DFT results

We ran r²SCAN+rVV10 on Nb2Mo3 (space group R-3m) and found that its atomic volume is 16.4 Å^3/atom.
We ran DFT (r2SCAN) on Sc5Pt4Sn (space group P4/mmm) and found that its atomic volume is 18.8 Å^3/atom.
We ran DFT (r2SCAN) on Cu2GaBSe2S2 (space group Ama2) and found that its atomic volume is 17.8 Å^3/atom.
When Fe4Sb4Se3S (space group P1) is calculated with MACE-MPA-0 (machine-learned potential), the atomic volume is 17.7 Å^3/atom.
We ran DFT (PBEsol) on AuIn2Sn2Sb (space group R-3m) and found that its atomic volume is 25.0 Å^3/atom.
When Li2ZnCdAs2 (space group P-4m2) is calculated with DFT (LDA), the atomic volume is 17.8 Å^3/atom.
We ran DFT (r2SCAN) on AgIn2SbTe2 (space group I-4m2) and found that its atomic volume is 34.5 Å^3/atom.
We ran r²SCAN+D3(BJ) on In2Te3 (space group P1) (remark: doubtful) and found that its atomic volume is 33.6 Å^3/atom. When In2Te3 (F-43m) is measured, the volume is 35.18 Å³/atom (diffraction).
We ran DFT (r2SCAN) on Sc4BBrCl4 (space group C2/m) and found that its atomic volume is 21.5 Å^3/atom.
We ran DFT (r2SCAN) on LuMn2C2 (space group Fddd) and found that its atomic volume is 11.0 Å^3/atom.
We ran SevenNet-0 (machine-learned potential) on Zr3Ni (space group Cmcm) and found that its atomic volume is 20.0 Å^3/atom.
When IrNiCu4Ag (space group Cm) is calculated with MACE-MPA-0 (machine-learned potential), the atomic volume is 13.1 Å^3/atom.